cubic Cs4ClBr3 (space group Pm-3m)
functional: PET-MAD-S 1.6 (machine-learned potential)
average volume per atom: 47.4 Å3/atom

tetragonal nickel digermanide (NiGe2) (space group I4/mcm)
functional: HISS
average volume per atom: 13.9 Å3/atom

cubic Na3Sb (space group Fm-3m), +2.25% biaxial strain in the (001) plane
functional: r2SCAN meta-GGA
calculated band gap: 1.12 eV
expt.: unstrained Na3Sb (α, P63/mmc): band gap 1.1 eV

monoclinic K2ScSbTeS3 (space group Pm)
functional: r2SCAN+rVV10
me*: 0.44 m₀

tetragonal lanthanum vanadate, pressure: 3 GPa
functional: r2SCAN meta-GGA
cell parameter a: 7.390 Å
c-axis length: 6.516 Å
theoretical density: 4.738 g/cc
mean nearest-neighbour distance: 1.828 Å
shortest La–X distance (X in the first shell): 2.439 Å
maximum first-shell bond length around lanthanum: 2.543 Å
expt.: LaVO4 (I41/amd) at ambient pressure: a = 7.457, c = 6.548 Å (powder)

LaOBr (space group P4/nmm), at 1 GPa
functional: optB88-vdW
remark: without LO-TO splitting
ω_max(Γ): 439 1/cm

K2TeBr4I2 (space group I4/m)
functional: GGA-PBEsol
total (electronic + ionic) dielectric constant: 10.0

monoclinic Zr4BiAs3Se4 (space group Cm)
functional: r2SCAN meta-GGA
calculated band gap: 0.00 eV

rhombohedral cadmium mercury copper sulfide (Cd2HgCu2S5) (space group R3m)
functional: GGA-PBEsol
heat of formation: -0.31 eV/atom

tetragonal rubidium sodium magnesium phosphide (RbNaMg2P2) (space group P4mm)
functional: LDA+SOC
me*: 0.19 m₀

orthorhombic Sn3GeO8 (space group Immm)
functional: GGA-PBEsol
heat of formation: -1.71 eV/atom

Mo2P3 (space group P-6m2), +0.75% biaxial strain in the (0001) plane
functional: OFR2
average volume per atom: 15.6 Å3/atom

WTiC2 (space group Amm2)
functional: PET-OMat-S (machine-learned potential)
heat of formation: -0.21 eV/atom

trigonal potassium thallium sulfide (KTlS) (space group P3m1)
functional: SCAN+rVV10
heat of formation: -0.87 eV/atom

orthorhombic cadmium zinc telluride (Cd3ZnTe4) (space group Pmm2)
functional: r2SCAN+rVV10
heat of formation: -0.51 eV/atom

cubic RhAgCu2 intermetallic (space group Fm-3m)
functional: PET-MAD-S 1.6 (machine-learned potential)
GH: 39.53 GPa
Hill-averaged Young's modulus: 109.2 GPa
Poisson's ratio (Hill): 0.381